Computed values

[DFT-PBEsol] hexagonal Na3P [P63/mmc, no. 194]: lowest zone-center optical phonon frequency (negative if imaginary) = 85.73 cm-1
[WC] Al2Cu [P-3m1]: mean atomic volume = 14 Å^3/atom; vs experiment: Al2Cu (I4/mcm): volume = 14.96 Å³/atom (diffraction)
[GLLB-SC] cooperite (PtS), [001] axis strained uniaxially by +0.5%: calculated E_gap = 1.2 eV; vs experiment: unstrained PtS (P42/mmc): optical gap = 1.4 eV (at an unstated temperature, by diffuse reflectance)
[DFT-PBEsol] WTiN [P4/nmm, no. 129]: compression modulus = 257 GPa
[DFT-PBEsol] In3Ag [P-6m2, no. 187] (remark: doubtful): average band velocity magnitude at E_F = 10.78 10⁵ m/s
[PBEsol+D3] sphalerite-type CdTe, -0.5% (110) biaxial strain: harmonic average of the effective mass of holes over crystal directions = 0.128 m0; vs experiment: unstrained CdTe (F-43m): hole mass = 0.72 mₑ (of the heavy hole)
[DFT-PBE] cubic GaAs, external pressure of 2 GPa: calculated lowest direct bandgap = 0.374 eV; vs experiment: GaAs (sphalerite, F-43m) at ambient pressure: band gap = 1.42 eV (298 K)
[DFT (LDA)] Na3CsI4 [Pm-3m, no. 221]: mean atomic volume = 39 Å^3/atom
[PBEsol+D3] ZnMgSe2 [P3m1, no. 156], -1% (0001) biaxial strain: average electron effective mass = 0.13 m0
[DFT-PBEsol] V2LuYO8 [I-4m2, no. 119]: G_H = 52.74 GPa, VRH Young's modulus = 140.8 GPa, highest Γ-point phonon frequency of the simulation cell = 904.6 cm-1, mixing enthalpy with respect to I41/amd LuVO4 and I41/amd YVO4 = 1.254 meV/atom, Poisson's ratio from the Hill-averaged bulk and shear moduli = 0.335, longitudinal sound velocity v_l (polycrystalline) = 6.346 km s⁻¹
[DFT (r2SCAN)] face-centered tetragonal In, +1.5% [001]/[100] shear strain: density of states N(E) averaged over approximately E_F ± 0.2 eV = 0.429 states/eV per atom, average band velocity magnitude at E_F = 15.69 10⁵ m/s, strain energy per atom = 0.106 meV/atom, shear stress = 0.092 GPa
[DFT-PBE] AlTi [P-3m1, no. 164]: density of states N(E) averaged over approximately E_F ± 0.2 eV = 0.753 states/eV per atom, average band velocity magnitude at E_F = 3.710 10⁵ m/s
[PET-OMat-S+D3(BJ) (machine-learned potential)] OsSe2 [Pnnm, no. 58]: ΔE_f = -0.2 eV per atom; vs experiment: OsSe2 (Pa-3): formation enthalpy = -136 kJ/mol (powder, 298 K, torsion effusion decomposition pressures)
[PET-MAD-S 1.6 (machine-learned potential)] Hf2TiZrN4 [I-4m2]: compression modulus = 226 GPa
[DFT-PBE] CdCSe3 [R-3c, no. 167]: mean atomic volume = 25 Å^3/atom
[PET-OMAD-S (machine-learned potential)] ZnCdSe2 [P3m1, no. 156]: compression modulus = 55 GPa